DFT results

vdW-DF-C09 gives AgNi3Al4 in P4/mmm (remark: doubtful: it includes the strain energy of another functional's geometry) a heat of formation of -0.50 eV atom⁻¹.
LDA gives Hf$_{2}$CrN$_{3}$ in C2/m (Immm configuration) a calculated band gap E$_{g}$ of 0.00 eV.
SevenNet-l3i5 (machine-learned potential) gives Sb$_{2}$Mn$_{2}$O$_{7}$ in Fd-3m (remark: not the ground state) a volume of 11.7 A^3/atom. As measured, Sb2Mn2O7 (P3121) has a volume of 11.80 Å³/atom (diffraction).
PBEsol gives CoIrAl2 in Fm-3m (on the lattice of LiIrAl2) a magnetic moment per atom of 0.00 Bohr magnetons per atom.
PBEsol gives Ba2CeMoSe6 in P4/mmm a near-Fermi-level density of states (DOS, window half-width ≈ 0.2 eV) of 0.524 states/eV per atom.
CHGNet 0.3.0 (machine-learned potential) predicts that Hf$_{5}$ZrN$_{6}$ in P-62m (uniaxial strain ∥ [0001]: +2.25%) has a volume of 11.8 A^3/atom.
PBEsol+D3(BJ) gives ordered GaSe$_{0.75}$S$_{0.25}$ in P3m1 an average electron effective mass of 0.14 m_e.
r2SCAN predicts that PdNiGe$_{2}$ in Pmn2$_{1}$ (biaxial ε$_{∥}$ = +1.2%, (001) plane) has a near-Fermi-level density of states (DOS, window half-width ≈ 0.2 eV) of 0.274 states/eV per atom.
PBEsol predicts that wurtzite GaAs (uniaxial strain ∥ [11-20]: +2.4%) has an E(ε) − E(0) of 4.412 meV atom⁻¹ and a uniaxial normal stress (compression negative) of 2.571 GPa.
r2SCAN predicts that stannite-type Cu$_{2}$ZnGeTe$_{4}$ (uniaxial strain ∥ [001]: -1.5%) has an E(ε) − E(0) of 0.773 meV atom⁻¹ and a uniaxial normal stress (compression negative) of -0.615 GPa.
EAM (force field) gives Mg$_{2}$Pb in P-3m1 (remark: doubtful: it relaxed to a cell whose proportions differ from the given one's by over 8%) a polycrystalline shear modulus in the Voigt-Reuss-Hill approximation of 13.48 GPa, a Young's modulus (Voigt–Reuss–Hill average) of 36.13 GPa, an elastic stiffness c11 of 60.92 GPa, an elastic stiffness c12 of 29.75 GPa, an elastic stiffness c13 of 23.62 GPa and an elastic stiffness c33 of 62.97 GPa. In the lab, Mg2Pb (Fm-3m) shows a shear modulus of 28.3 GPa and a Young's modulus of 68.2 GPa.
PBEsol gives Ca$_{2}$BiCl in P3m1 an elastic stiffness c33 of 46.02 GPa, an elastic stiffness c44 of 5.63 GPa, an isotropic Poisson ratio (VRH) of 0.359, a polycrystalline P-wave velocity of 3.153 km/s, a transverse elastic wave velocity in the polycrystal of 1.480 km/s and a Θ$_{D}$ (elastic) of 152.8 K.
PBEsol gives β-Si$_{3}$N$_{4}$ (uniaxial strain ∥ [0001]: -1%) a volume of 10.5 A^3/atom. In experiments on unstrained Si3N4 (P63/m), the volume is 10.39 Å³/atom (200 K, diffraction).
PBE+D3(BJ) predicts that Pt$_{3}$S$_{2}$Se$_{4}$ in C2/m (biaxial ε$_{∥}$ = -0.8%, (001) plane) has an a of 6.366 angstrom, a b-axis length of 11.03 angstrom, a unit-cell parameter c of 4.883 angstrom, a mass per unit volume of 9.354 g cm⁻³, a mean nearest-neighbour distance of 2.452 angstrom and a min. S–1NN distance of 2.405 angstrom.
rev-vdW-DF2 gives SnHg$_{3}$S$_{3}$Te in Pmm2 a heat of formation of -0.16 eV atom⁻¹.
SCAN gives Cd$_{3}$S$_{2}$Se in P3m1 a calculated minimum direct band gap of 1.063 eV.